| formula | space group | system | measured | functional | remark | result |
|---|---|---|---|---|---|---|
| AlGa2BAs4 | No. 156 | -4.5% [1-100] uniaxial strain | - | r²SCAN+D3(BJ) | - | atomic volume 19.7 A^3/atom |
| Al | - | (001) plane strained biaxially by -1% | - | PBEsol+D3(BJ) | doubtful | E_strained − E_unstrained 2.380 meV atom⁻¹ |
| ordered MoS1.5Te0.5 | - | ultrathin sheet, ε_biax = -1.5% in plane | - | SevenNet-0 (machine-learned potential) | - | E_strained − E_unstrained 6.135 meV atom⁻¹; avg. in-plane σ2D (tension > 0) -2.218 N/m |
| TaAlO4 | No. 115 | pressure: 16 GPa | - | AM05 | doubtful | directional harmonic mean hole mass ⟨1/mh*⟩⁻¹ 1.101 m_e |
| ordered Sn0.25Si0.75O2 | No. 5 | +3% [010] uniaxial strain | - | SevenNet-0 (machine-learned potential) | - | atomic volume 17.1 A^3/atom |
| cubic WO3 | - | - | WO3 (P21/c): volume = 13.22 Å³/atom (diffraction) | rev-vdW-DF2 | - | atomic volume 13.7 A^3/atom |
| ordered ZnTa0.5Nb1.5Ge2Sb | No. 107 | - | - | SevenNet-l3i5 (machine-learned potential) | - | isotropic shear modulus μ (Hill approximation) 46.77 GPa; E_Hill 125.8 GPa; elastic constant C11 246.1 GPa; elastic constant C12 69.88 GPa; elastic constant C13 91.55 GPa; elastic constant C33 219.3 GPa |
| YGaN2 | P3m1 | - | - | vdW-DF-cx | - | atomic volume 14.7 A^3/atom |
| rock-salt LaP | No. 225 | - | volume = 27.34 Å³/atom (diffraction) | PBEsol | - | atomic volume 26.7 A^3/atom |
| zinc-blende ZnS | F-43m | -2% biaxial strain in the (111) plane | - | PBEsol | doubtful | average in-plane normal stress (+ tensile, − compressive) -3.457 GPa |
| ordered Ga0.25Al0.75N | No. 156 | - | - | PET-MAD-S 1.6+D3(BJ) (machine-learned potential) | - | lowest optical phonon frequency at Γ (imaginary shown as negative) 136.0 cm-1 |
| InBSb2 | R3 | - | - | LDA | - | atomic volume 24.1 A^3/atom |
| BaSrHgAs2 | P3m1 | +3% uniaxial strain along [1-100] | - | PBEsol | - | E_strained − E_unstrained 3.440 meV atom⁻¹; uniaxial stress σ (positive in tension) 1.274 GPa |
| TlNaF4 | No. 166 | - | - | LDA | - | isotropic shear modulus μ (Hill approximation) 28.31 GPa; E_Hill 75.19 GPa; elastic constant C11 123.6 GPa; elastic constant C12 66.96 GPa; elastic constant C13 48.75 GPa |
| ordered Hf0.25Zr0.25Ti0.5O2 | No. 8 | - | - | PBEsol | - | atomic volume 13.2 A^3/atom |
| Ni13Y3B2 | No. 191 | (0001) plane strained biaxially by +0.5% | - | CHGNet 0.3.0 (machine-learned potential) | - | E_strained − E_unstrained 0.365 meV atom⁻¹; average in-plane normal stress (+ tensile, − compressive) 0.916 GPa |
| Ti3CN2 | No. 164 | (0001) plane strained biaxially by +1.6% | - | PBE | - | density of electronic states g(E) within roughly 0.2 eV on either side of the Fermi level 0.405 states/eV per atom; E_strained − E_unstrained 8.289 meV atom⁻¹; average in-plane normal stress (+ tensile, − compressive) 8.586 GPa |
| Al3Ga3NP5 | No. 25 | - | - | PBE | doubtful | average electron effective mass 0.24 m_e |
| VCuNa2F6 | No. 14 | - | - | PBE+U | - | formation energy per atom -2.75 eV/atom |
| PtK2H6 | No. 225 | - | - | PBEsol | - | lowest optical phonon frequency at Γ (imaginary shown as negative) 113.2 cm-1; one-third of the trace of the high-frequency dielectric tensor 2.896; direction-averaged n(0) 1.702; ne − no 0.000 |
| ScInAlN3 | P3m1 | - | - | LDA | - | θD^el 713.4 K |
| Ni2HfSi2 | No. 139 | (100) plane strained biaxially by +3%, remaining dimensions unchanged | - | PBEsol | - | theoretical band gap 0.00 eV |
| InBiSeTe2 | - | ultrathin sheet | - | PBE | - | theoretical band gap 0.47 eV |
| Al2NiPt | No. 31 | (100) plane strained biaxially by -1% | - | PBE | - | density of electronic states g(E) within roughly 0.2 eV on either side of the Fermi level 0.346 states/eV per atom; E_strained − E_unstrained 1.646 meV atom⁻¹; average in-plane normal stress (+ tensile, − compressive) -2.092 GPa |
| Ti4CN3 | No. 221 | - | - | PBE | - | atomic volume 9.7 A^3/atom |
| ordered Mg0.25Zn0.75O | No. 6 | pressure: 4 GPa | Mg0.25Zn0.75O (alloy, wurtzite, P63mc): band gap = 3.8 eV (film, 300 K, optical absorption) | PBE | - | theoretical direct band gap 1.311 eV |
| ordered In0.5Al0.5As0.5Sb0.5 | No. 160 | (0001) plane strained biaxially by -3.6%, remaining dimensions unchanged | - | PBE | without LO-TO splitting | highest optical phonon frequency at Γ 358 cm-1 |
| ordered Rb0.75Li0.25Ge | No. 62 | - | - | PET-OMat-S+D3(BJ) (machine-learned potential) | - | formation energy per atom -0.25 eV/atom |
| RuTiO4 | No. 14 | pressure: 2.5 GPa | - | rSCAN | - | magnetic moment 0.00 μ_B/atom |
| ordered Ta0.5Nb0.5Si0.75Ge0.25 | No. 6 | (001) plane strained biaxially by -1.5% | - | PET-OMat-S (machine-learned potential) | - | atomic volume 16.2 A^3/atom |
| GaAlPSb | P3m1 | - | - | PET-OMat-S (machine-learned potential) | - | lowest optical phonon frequency at Γ (imaginary shown as negative) 35.76 cm-1 |
| SnPdAuIn | No. 216 | - | - | PBE | - | density of electronic states g(E) within roughly 0.2 eV on either side of the Fermi level 0.518 states/eV per atom; mean carrier speed at the Fermi energy 7.504 10⁵ m/s |